Calculated properties

In3B2AsSb4 [Imm2] by r2SCAN+D3(BJ) -> V/N 26.1 Å3/atom
Ba2TlPCl2 [P-6m2], -1.5% uniaxial strain along [1-100] by rev-vdW-DF2 -> V/N 35.0 Å3/atom
Ba6NiAu [P-31c] by PET-OMAD-S (machine-learned potential) -> V/N 46.8 Å3/atom
zinc selenide [R3m] by Stillinger-Weber (force field) -> V/N 22.8 Å3/atom [observed: ZnSe (F-43m): volume = 22.55 Å³/atom (diffraction)]
Cu6Sn2BiSb [P-6m2] by r2SCAN meta-GGA -> V/N 18.3 Å3/atom
BaCd2P2 [P-3m1], -1.5% biaxial strain in the (11-20) plane by r2SCAN meta-GGA -> V/N 25.2 Å3/atom
Ag4PbBi [F-43m] by SevenNet-l3i5 (machine-learned potential) -> V/N 22.3 Å3/atom
C5H4N2O2 [P21/m], -2% uniaxial strain along [010] by HSE06+D3 -> V/N 9.7 Å3/atom [observed: unstrained C5H4N2O2 (P21/m): volume = 10.17 Å³/atom (293 K, diffraction)]
MgGa6Al [P4/mmm], at 10 GPa by r2SCAN meta-GGA -> V/N 15.5 Å3/atom
Pt2CuAl [P2/m] by OFR2 -> V/N 14.0 Å3/atom
La2TiZnTa2O2 [P-4m2] by GAM -> V/N 21.5 Å3/atom
In3Ga4AlSb8 [Pm] by DFT-LDA -> V/N 30.0 Å3/atom
Cu5AgP [P4/mmm] by r2SCAN meta-GGA -> V/N 13.2 Å3/atom
tin ditelluride [P63mc] by rev-vdW-DF2 -> V/N 31.4 Å3/atom
Mn2Ir4TlAl [P4/mmm] by r2SCAN meta-GGA (remark: not the ground state) -> V/N 14.8 Å3/atom
Ti2V2C3 [R3m], at 3 GPa by WC -> V/N 10.3 Å3/atom